DFT results

compound, symmetry, theory, remark, enthalpy of formation [eV per atom], experiment
Ra2ZnSO6, "Fm-3m, cubic", revTPSS, doubtful: it includes the strain energy of another functional's geometry, -1.63, -
Ti5Mo3, "P4/mmm, tetragonal", r2SCAN meta-GGA, -, -0.04, -
BaMg2P2, I4/mmm, DFT (PBEsol), -, -0.93, -
Nb4C3, "I4/mmm, tetragonal", MS1, doubtful: it includes the strain energy of another functional's geometry, -0.51, -
dititanium nitride, "P63/mmc, hexagonal", HSE06 hybrid DFT, -, -0.95, Ti2N (P42/mnm): formation enthalpy -397.4 kJ/mol (handbook value quoted as experimental)
Rh2CuInB, "P4/mmm, tetragonal", DFT (PBEsol), -, -0.28, -
BaMgS2O8, "R-3, rhombohedral", DFT-LDA, doubtful: it includes the strain energy of another functional's geometry, -2.50, -
InAlPSb, "P2221, orthorhombic", HSE06 hybrid DFT, -, -0.32, -
NbRhCu, "I4mm, tetragonal", DFT (PBEsol), -, -0.22, -
BaSr2Bi2, "P-3m1, trigonal", DFT (PBEsol), -, -0.93, -
HgGa4Bi4Se, "R3m, rhombohedral", PET-MAD-S 1.6 (machine-learned potential), -, -0.10, -
NaAgO2, "C2/m, monoclinic", SCAN, -, -0.88, -
Ra2SrS3, "Immm, orthorhombic", r2SCAN+rVV10, -, -2.38, -
ZnAl3, "P-6m2, hexagonal", r2SCAN meta-GGA, -, 0.06, -
WAl5, R32, DFT (PBEsol), -, -0.15, -
TiRuAs, P-62m, HSE06 hybrid DFT, -, -0.90, -
Rb2LuGaBr5Cl, P1, PET-OMAD-S (machine-learned potential), -, -1.62, -
half-Heusler ZrCoSb, -, DFT (PBEsol), -, -0.82, -
Zn3SSeTe, "Imm2, orthorhombic", LAK, doubtful: it includes the strain energy of another functional's geometry, -0.82, -
Ag4CaSb2, "R-3m, rhombohedral", DFT (PBEsol), -, -0.29, -
Ge2SSe2Te, P3m1, r2SCAN+rVV10, -, -0.11, -
Ti4CuAl3, "P3m1, trigonal", r2SCAN+SOC, -, -0.10, -
Ti3P, "Pm-3n, cubic", PET-MAD-S 1.6 (machine-learned potential), -, -0.70, -
Zr2C, P-31m, HSE06 hybrid DFT, -, -0.63, -